| compound | symmetry | system | theory | remark | result | measured |
|---|---|---|---|---|---|---|
| Zn3S2Se | P-4m2 | P substituting for S (site 2 of 2), 1 in 16 | HSE06 | - | theoretical widest gap near the Fermi level 2.709 eV; theoretical gap between filled and empty levels 0.000 eV | - |
| Cu1 K1 Te1 | P-6m2 | - | r²SCAN+rVV10 | - | theoretical widest gap near the Fermi level 0.968 eV; theoretical gap between filled and empty levels 0.968 eV | - |
| Al2 Ge1 Te1 | I-42d | - | HSE06 | - | theoretical widest gap near the Fermi level 1.661 eV; theoretical gap between filled and empty levels 1.661 eV | - |
| Ag2 F6 Mn1 | C2/m | - | HSE06 | doubtful | theoretical widest gap near the Fermi level 3.320 eV; theoretical gap between filled and empty levels 3.320 eV; largest spin moment on one atom 2.694 μB | - |
| potassium plumbite (K2PbO2) | P-1 | F_O (site 1 of 4), 1 in 16 | HSE06 | - | theoretical widest gap near the Fermi level 1.401 eV; theoretical gap between filled and empty levels 1.179 eV; net spin moment of the cell 1 μB | - |
| Al4 As7 Ga3 | Imm2 | v_Al[0] (site 2 of 2), 28-atom cell | HSE06 | doubtful: a hybrid seldom loses a moment, so this one has probably kept a false state from its start | theoretical widest gap near the Fermi level 1.336 eV; theoretical gap between filled and empty levels 0.000 eV; net spin moment of the cell 0.000 μB; largest spin moment on one atom 0.001 μB | - |
| Mg3Zn4O7 | C2 | neutral O interstitial, 28-atom cell | DSH | - | theoretical widest gap near the Fermi level 5.255 eV; theoretical gap between filled and empty levels 5.255 eV | - |
| cubic antiperovskite Ca3GeO | - | - | r²SCAN+rVV10 | - | theoretical widest gap near the Fermi level 0.211 eV; theoretical gap between filled and empty levels 0.211 eV | Ca3GeO (Imma): optical gap 0.8 eV (from a Tauc plot for a direct gap, at room temperature, by diffuse reflectance, on a pressed powder) |
| Hg6 Se1 Te5 | P2 | As_Te (site 1 of 3), 1 in 10 | MVS | - | theoretical widest gap near the Fermi level 1.268 eV; theoretical gap between filled and empty levels 0.000 eV | - |
| TeSO4 | Cc | F substituting for O (site 2 of 4), 1 in 16 | PBEsol | doubtful | theoretical widest gap near the Fermi level 1.093 eV | - |
| Ba1 In2 S2 Se2 | Cccm | - | HSE03 | - | theoretical widest gap near the Fermi level 2.822 eV; theoretical gap between filled and empty levels 2.822 eV | - |
| ScAlNb2O8 | Cm | - | DD-r²SCANH | - | theoretical widest gap near the Fermi level 5.998 eV; theoretical gap between filled and empty levels 5.998 eV | - |
| Mg2 Sb2 Zn1 | P3m1 | Cd_Zn, 1 in 9 | TASK | - | theoretical widest gap near the Fermi level 0.893 eV; theoretical gap between filled and empty levels 0.893 eV | - |
| Cd2 Mg1 Te6 Zn3 | Pmm2 | Se_Te (site 3 of 6), 1 in 12 | r²SCAN50 | - | theoretical widest gap near the Fermi level 4.390 eV; theoretical gap between filled and empty levels 4.390 eV | - |
| monoclinic gadolinium oxide | - | Sc_Gd (site 1 of 3), 1 in 12 | HSE06 | - | theoretical widest gap near the Fermi level 5.100 eV; theoretical gap between filled and empty levels 5.100 eV; net spin moment of the cell 77 μB; largest spin moment on one atom 6.938 μB | Gd2O3 (C2/m): optical gap 5.1 eV (roughly, at an unstated temperature, by electron energy-loss spectroscopy, on a thinned polycrystal) |
| Al1 As6 Ga2 In3 | Pm | Er_Al, 1 in 4 | PBE0 | - | theoretical widest gap near the Fermi level 1.363 eV; theoretical gap between filled and empty levels 1.363 eV; net spin moment of the cell 3 μB; largest spin moment on one atom 2.977 μB | - |